1. TlFe(CO3)2 (R-3): r2SCAN+SOC orbital magnetic moment of iron with spins along [0.53 1 −0.86] 0.017 μB, orbital magnetic moment of iron with spins along [0.03 1 0.06] 0.016 μB
2. orthorhombic La5Ir2Pt2 (Cmce, no. 64), recoil-free γ-ray resonance absorption by iridium-193: r²SCAN Ir quadrupole splitting -3.08 mm/s, principal EFG component V_zz at the Ir site -19.8 ×10²¹ V/m², Ir quadrupolar asymmetry parameter η_Q 0.20
3. rhombohedral perovskite lanthanum aluminate, oxygen divacancy (V(O)–V(O)): r²SCAN metastable (4+/3+) transition level above the valence band 2.64 eV, metastable (3+/2+) triple donor level above the valence band 2.58 eV
4. orthorhombic CaAu2 (Imma, no. 74): r²SCAN VLT (10 nm film) 31 %
5. orthorhombic InAlN2 (Pmc21, no. 26), Mn-on-In substitution (Mn(In)), chemical potential limit: equilibrium with host decomposition phases: r2SCAN with HSE06 band edges defect formation energy of the +2 charge state for E_F at the valence band edge -0.83 eV, defect formation energy of the +1 charge state for E_F at the valence band edge -0.17 eV, defect formation energy of the 0 charge state for E_F at the valence band edge 1.07 eV
6. NaTeCl6 (C2/m): r2SCAN+rVV10 minimum Te–Cl interatomic distance 2.44 Å, minimum Na–Cl interatomic distance 2.76 Å
7. YIr2GaB (Cmcm), 193Ir Mössbauer spectrum: r²SCAN Ir quadrupole splitting -2.84 mm/s, principal EFG component V_zz at the Ir site -18.4 ×10²¹ V/m², Ir quadrupolar asymmetry parameter η_Q 0.12
8. trigonal Li2V2SeS3 (P3m1, no. 156): r²SCAN electron density-of-states effective mass 3.0 mₑ, effective density of states for electrons at T = 300 K 1.3e+20 per cm³, effective mass of holes 2.3 mₑ
9. orthorhombic Fe2PdPt (Cmmm, no. 65): r2SCAN+SOC μ_orb of Fe (spins ∥ b) 0.067 μB, μ_orb of Pd (spins ∥ b) 0.021 μB, μ_orb of Pt (spins ∥ b) 0.089 μB, orbital moment per Fe atom (M ∥ a) 0.068 μB, orbital moment per Pd atom (M ∥ a) 0.034 μB, orbital moment per Pt atom (M ∥ a) 0.082 μB
10. orthorhombic LiNb3O8 (lithium triniobate) (Cmcm, no. 63), Ti-on-Nb substitution (Ti(Nb)), 4c site at fractional coordinates (0, 0.26, 0.25), growth optimized for forming this defect: r2SCAN with HSE06 band edges ΔH_f (E_F = E_VBM + E_g/2) 1.05 eV
11. Sr3V2O8 (R-3m): GW (G0W0 from r2SCAN) calculated electronic band gap 5.9 eV; vs experiment: band gap 3.45 eV (powder, 295 K, UV-visible diffuse reflectance)
12. Cr6MnFe (P4/mmm): r2SCAN+SOC Mn orbital magnetic moment (spin quantization axis along c) 0.007 μB, orbital moment per Mn atom (M ∥ a) 0.007 μB
13. tetragonal RuPd12Pt3 (P4/mmm, no. 123): r2SCAN+SOC Ru orbital magnetic moment (spin quantization axis along c) 0.093 μB, orbital moment per Ru atom (M ∥ a) 0.087 μB
14. monoclinic Pd3PtAg2 (P21/m, no. 11): r²SCAN principal EFG component V_zz at the Pt site -8.38 ×10²¹ V/m², Pt quadrupolar asymmetry parameter η_Q 0.02
15. hexagonal Sc3Mn2Ge3 (P63/mcm, no. 193): r2SCAN+SOC MAE density -0.16 MJ/m³, magnetic anisotropy energy (MAE) -0.070 meV per magnetic atom
16. orthorhombic AlTaO4 (aluminum tantalate) (Pbcn, no. 60), W-on-Ta substitution (W(Ta)): r2SCAN with HSE06 band edges (+/0) donor level above the valence band 3.71 eV, (+/0) donor level below the conduction band 1.25 eV, (0/-) acceptor level above the valence band 4.13 eV, (0/-) acceptor level below the conduction band 0.83 eV, (-/2-) double acceptor level above the valence band 4.70 eV, (-/2-) double acceptor level below the conduction band 0.26 eV
17. tetragonal Ti2Co3Zn (P4/mmm, no. 123): r²SCAN hull distance 28 meV per atom
18. triclinic CaZrGeO5 (P-1, no. 2), Nb-on-Zr substitution (Nb(Zr)), on the 1a site, fractional coordinates 0, 0, 0: r2SCAN with HSE06 band edges (+/0) donor level above the valence band 4.20 eV, (+/0) donor level below the conduction band 1.47 eV, (2-/3-) triple acceptor level above the valence band 5.01 eV, (2-/3-) triple acceptor level below the conduction band 0.66 eV
19. monoclinic La3Si3Cl2 (C2/m, no. 12), n-type carriers: HSE06+SOC maximum PF/τ at 600 K 0.96 ×10¹⁰ W/(m K² s), maximum PF/τ at 900 K 3.2 ×10¹⁰ W/(m K² s)
20. cubic Ti4Ni2O (Fd-3m, no. 227), Ti 2p core-level photoemission, reference: titanium, in space group 194: r²SCAN shift in binding energy 0.15 eV, final-state relaxation component of ΔBE 0.08 eV
21. monoclinic CdSnSbP (Cc, no. 9), O-on-P substitution (O(P)): HSE (+/-) transition level above the valence band 0.41 eV, (+/-) transition level below the conduction band 0.18 eV
22. monoclinic Sr8Pt2In (C2/m, no. 12): r²SCAN principal EFG component V_zz at the Pt site -4.05 ×10²¹ V/m², Pt quadrupolar asymmetry parameter η_Q 0.99
23. scheelite lutetium niobate, Mn-on-Nb substitution (Mn(Nb)), at the defect's most favorable μ limit: r2SCAN with HSE06 band edges (remark: further charges may be stable) ΔH_f (E_F = E_VBM + E_g/2) 1.46 eV
24. Na3Ag2SbO6 (C2/m): r2SCAN shifted to the HSE06 gap direct optical absorption coefficient α at λ = 589 nm 20 per μm